DFT results

Task: estimate the GGA-PBEsol result for KTi2CP in P4mm (-0.75% biaxial strain in the (110) plane) (remark: without LO-TO splitting).
Answer: highest phonon wavenumber at q = 0 (without LO–TO splitting) 601 cm⁻¹

Task: estimate the Stillinger-Weber (force field) result for CdZnSeTe in P3m1, #156 (remark: without LO-TO splitting).
Answer: highest phonon wavenumber at q = 0 (without LO–TO splitting) 301 cm⁻¹

Task: estimate the GGA-PBE result for ordered In₀.₅Al₀.₅Sb in P-4m2, #115 (remark: without LO-TO splitting).
Answer: highest phonon wavenumber at q = 0 (without LO–TO splitting) 303 cm⁻¹

Task: estimate the GGA-PBEsol result for Mg₃Zn₂CdS₃Se₃ in P31m, #157 (+2.4% uniaxial strain along [0001], other dimensions held) (remark: without LO-TO splitting).
Answer: highest phonon wavenumber at q = 0 (without LO–TO splitting) 328 cm⁻¹

Task: estimate the PBE+D3(BJ) result for HfSSe in P-3m1, #164 (at 2 GPa) (remark: without LO-TO splitting).
Answer: highest phonon wavenumber at q = 0 (without LO–TO splitting) 327 cm⁻¹

Task: estimate the PET-MAD-S 1.6 (machine-learned potential) result for InGaSbAs in R3m, #160 (remark: without LO-TO splitting).
Answer: highest phonon wavenumber at q = 0 (without LO–TO splitting) 223 cm⁻¹

Q: What does PET-MAD-S 1.6 (machine-learned potential) give for wurtzite Si₀.₅Ge₀.₅ (-1.5% uniaxial strain along [1-100]) (remark: without LO-TO splitting)?
A: The highest phonon wavenumber at q = 0 (without LO–TO splitting) is 416 cm⁻¹.
Experimentally, Si0.5Ge0.5 (diamond-type random alloy, Fd-3m) has a highest zone-centre phonon of 490 cm⁻¹ (film, 300 K, Raman scattering).

Q: What does PET-OMat-S (machine-learned potential) give for YScAlN3 in P3m1 (remark: without LO-TO splitting)?
A: The highest phonon wavenumber at q = 0 (without LO–TO splitting) is 649 cm⁻¹.

Q: What does MACE-MPA-0 (machine-learned potential) give for CoPd3Ge2Si2 in Pm (remark: without LO-TO splitting)?
A: The highest phonon wavenumber at q = 0 (without LO–TO splitting) is 303 cm⁻¹.

Task: estimate the GGA-PBEsol result for rock-salt AgCl in Fm-3m (remark: without LO-TO splitting).
Answer: highest phonon wavenumber at q = 0 (without LO–TO splitting) 117 cm⁻¹
In the lab, AgCl (Fm-3m) shows a highest zone-centre phonon of 105 cm⁻¹ (290 K, far-infrared reflection).

Task: estimate the PET-OMat-S (machine-learned potential) result for La3AlB in Pm-3m (remark: without LO-TO splitting).
Answer: highest phonon wavenumber at q = 0 (without LO–TO splitting) 180 cm⁻¹

Task: estimate the GGA-PBE result for ordered Ge₀.₂₅Si₀.₇₅ in P3m1, #156 (remark: without LO-TO splitting).
Answer: highest phonon wavenumber at q = 0 (without LO–TO splitting) 484 cm⁻¹
Experiment gives Ge0.25Si0.75 (diamond-type random alloy, Fd-3m) a highest zone-centre phonon of 502 cm⁻¹ (film, 300 K, Raman scattering).